crystal & symmetry & system & observed & theory & remark & result \\
\hline
Pt1 S1 & P4_2/mmc & - & - & vdW-DF2 & - & elastic stiffness c44 25.24 GPa; νH 0.370; aggregate compressional wave velocity VP 4.023 km/s; polycrystalline transverse sound velocity 1.827 km/s; θD from elastic constants 222.4 K \\
Cu1 Sn4 & Ccce & (110) slab, d_slab = 5.6 Å & - & MACE-MPA-0 (machine-learned potential) & - & surface formation energy 0.32 J/m^2 \\
Ta3AlC2 & P63/mmc & Cd substituting for Al, 25% Cd & - & MS2 & - & N(E) within ~0.4 eV of EF 0.275 states/eV per atom \\
C1 N2 Ti3 & P-3m1 & - & - & r²SCAN & - & N(E) within ~0.2 eV of EF 0.378 states/eV per atom \\
C14 ZrMn2 & - & - & - & PET-OMat-S (machine-learned potential) & - & cell volume per atom 14.4 Å3/atom \\
Co2 Si1 & Pnma & (100) slab, d_slab = 9.8 Å & - & r²SCAN & doubtful: it includes the strain energy of another functional's geometry & surface formation energy 2.28 J/m^2 \\
Co1 Pd1 Si2 & P2_1 & (100) slab, d_slab = 9.2 Å & - & MACE-MPA-0 (machine-learned potential) & - & surface formation energy 1.11 J/m^2 \\
Hf1 S5 Se1 Sn2 & - & freestanding sheet & - & GGA-PBE & - & electron affinity χ 5.59 eV \\
ordered ZnSe0.5Te0.5 & P2 & Br_Se (site 1 of 2), substitution level 1/6 & - & GGA-PBEsol & - & substitutional energy 0.71 eV \\
Nb1 O4 Y1 & P2_1 & - & - & r²SCAN+rVV10 & - & electron band mass 1.54 m₀ \\
Fe3PtNi2 & C2/m & - & - & GGA-PBEsol & - & smallest interatomic separation 2.470 angstrom \\
gamma-InSe & - & freestanding sheet, 1-layer & InSe (R3m): band gap = 1.62 eV (nanostructure, 4 layers, 300 K, Photoluminescence) & PBE+D3(BJ) & - & calculated energy band gap 1.62 eV \\
rutile SnO2 & P4_2/mnm & (100) slab, d_slab = 7.2 Å & - & GGA-PBEsol & - & surface formation energy 1.28 J/m^2 \\
ScGa3Al2N6 & Cm & neutral Ga vacancy (site 3 of 3), 36-atom cell & - & r²SCAN & - & calculated width of the largest electronic gap close to EF 1.626 eV; calculated electronic gap between occupied and empty levels 0.731 eV \\
ordered Sn0.5Ge0.5O2 & I4_1md & - & - & GGA-PBE & - & lattice parameter along the a axis 6.616 angstrom; cell parameter along the c axis 6.150 angstrom; mass density 6.301 g/cc; mean nearest-neighbour distance 1.933 angstrom; average distance from Ge to its 6 nearest neighbors 1.952 angstrom \\
orthorhombic CrB & - & Cu_Cr, substitution level 1/12 & - & GGA-PBEsol & - & N(E) within ~0.4 eV of EF 0.642 states/eV per atom \\